* ZrVN2 (P3m1, #156), +1% biaxial strain in the (0001) plane: PBEsol mean atomic volume 10 Å3/atom
* Mo3S4Se2 (Cm), at 2 GPa: PET-MAD-S 1.6+D3(BJ) (machine-learned potential) mean atomic volume 18 Å3/atom
* Cs2RbSbF6 (I4/m, #87): PET-OMat-S (machine-learned potential) mean atomic volume 24 Å3/atom
* MgIn2S4 (magnesium indium sulfide) (R-3m, #166): r2SCAN+rVV10 mean atomic volume 24 Å3/atom [observed: MgIn2S4 (Fd-3m): volume = 21.80 Å³/atom (diffraction)]
* LaHfNO2 (Pmma, #51), at 7.5 GPa: MACE-MPA-0+D3(BJ) (machine-learned potential) mean atomic volume 13 Å3/atom
* ordered Sr2Cu2Te0.5S0.5Se2 (P-1, #2): PBEsol mean atomic volume 25 Å3/atom
* In4NPBi2 (P3m1, #156), at 4 GPa: PET-OMAD-S (machine-learned potential) mean atomic volume 23 Å3/atom
* Pt4Cu3Al (I4/mmm), -1% biaxial strain in the (001) plane: MACE-MPA-0 (machine-learned potential) mean atomic volume 14 Å3/atom
* weberite-type Gd3NbO7 (C222_1, #20): PBEsol mean atomic volume 14 Å3/atom
* Ta2NbMo5 (I4/mmm): r2SCAN+SOC mean atomic volume 16 Å3/atom
* SnAsSe2 (P21/m): SevenNet-l3i5 (machine-learned potential) mean atomic volume 27 Å3/atom
* Hf2V (C2/m, #12): r²SCAN mean atomic volume 19 Å3/atom
* GaSF (P3m1, #156), at 2 GPa: LDA mean atomic volume 17 Å3/atom
* TiMo3Se2Te6 (P3m1, #156), -1.5% biaxial strain in the (0001) plane: rev-vdW-DF2 mean atomic volume 24 Å3/atom
* reidite (zirconium silicate), +0.75% biaxial strain in the (110) plane: HSE06 mean atomic volume 10 Å3/atom [observed: unstrained ZrSiO4 (I41/a): volume = 9.81 Å³/atom (diffraction)]
* Nb10Mo (C2/m, #12), at 6 GPa: HSE06 mean atomic volume 17 Å3/atom
* Au2AlBSe4 (I-4): vdW-DF2 mean atomic volume 25 Å3/atom
* C20H17ClN2O4 (P1, #1), at 2 GPa: MACE-MPA-0+D3(BJ) (machine-learned potential) mean atomic volume 9 Å3/atom [observed: C20H17ClN2O4 (P1) at ambient pressure: volume = 10.29 Å³/atom (296 K, diffraction)]
* ordered AlP0.125As0.375Sb0.5 (C2, #5): r²SCAN mean atomic volume 26 Å3/atom
* Pt8Al (I4/mmm, #139), -3% uniaxial strain along [001]: MEAM (force field) mean atomic volume 15 Å3/atom
* Mn4IrPdNi2 (Cmmm, #65), at 10 GPa: PET-OMat-S (machine-learned potential) mean atomic volume 11 Å3/atom
* W3S2Se2Te2 (P3m1, #156), P3m1 order with 4% unlike pairs: rev-vdW-DF2 mean atomic volume 22 Å3/atom
* Pt2MnGa (Fm-3m, #225): SevenNet-0 (machine-learned potential) mean atomic volume 15 Å3/atom
* Ga4AlBAs6 (P3m1, #156), -1% biaxial strain in the (11-20) plane: SevenNet-0 (machine-learned potential) mean atomic volume 22 Å3/atom
* ordered CdPbS0.5SeTe0.5 (Amm2, #38): r²SCAN mean atomic volume 32 Å3/atom
* ordered Cd0.25Hg0.75S0.25Te0.75 (Amm2, #38), +1% biaxial strain in the (001) plane: optPBE-vdW mean atomic volume 35 Å3/atom
* orthorhombic-I ZrO2 (Pbca), -1.6% biaxial strain in the (001) plane: r²SCAN mean atomic volume 11 Å3/atom [observed: unstrained ZrO2 (P21/c): volume = 11.72 Å³/atom (diffraction)]
* W2CoPt2Si4 (P3m1, #156): LDA mean atomic volume 15 Å3/atom
* Pt5NiAl6 (Cmmm, #65): r²SCAN mean atomic volume 14 Å3/atom
* Mn3Fe3Co2Pt2 (P4mm, #99): BEEF-vdW (remark: doubtful: it relaxed to a cell whose proportions differ from the given one's by over 8%) mean atomic volume 13 Å3/atom
* Ga2AlB2P5 (R3m, #160), R3m order with 36% unlike pairs: r²SCAN mean atomic volume 17 Å3/atom
* chalcopyrite ZnSnAs2 (I-42d), +2.4% uniaxial strain along [110]: PET-OMAD-S (machine-learned potential) mean atomic volume 25 Å3/atom [observed: unstrained ZnSnAs2 (I-42d): volume = 25.04 Å³/atom (diffraction)]